Si₆CSn₂Ge₃ [C2] by DFT-HSE06 => calculated smallest direct gap 0.492 eV
sodium niobate [P4mm] by vdW-DF-cx => calculated smallest direct gap 2.466 eV [experiment: NaNbO3 (Pbcm): smallest direct gap = 4.45 eV (295 K, spectroscopic ellipsometry)]
CaMg2Se3 [Immm], on the lattice of CaMg2S3 by N12-SX => calculated smallest direct gap 3.740 eV
K₃AlP₂ [Ibam], +2.4% biaxial strain in the (001) plane by DFT-HSE06 => calculated smallest direct gap 1.405 eV
CdHgZn₆Se₈ [P3m1], on the lattice of CdHgZn6S8 by DD-r2SCANH => calculated smallest direct gap 1.868 eV
Al₂S₂Se [Imm2] by M06-SX => calculated smallest direct gap 2.383 eV
lanthanum vanadate [I4₁/a], at 1.5 GPa by SCAN => calculated smallest direct gap 3.651 eV
In2TeS [Pmn21], -1% uniaxial strain along [001] by DFT-HSE06 => calculated smallest direct gap 1.958 eV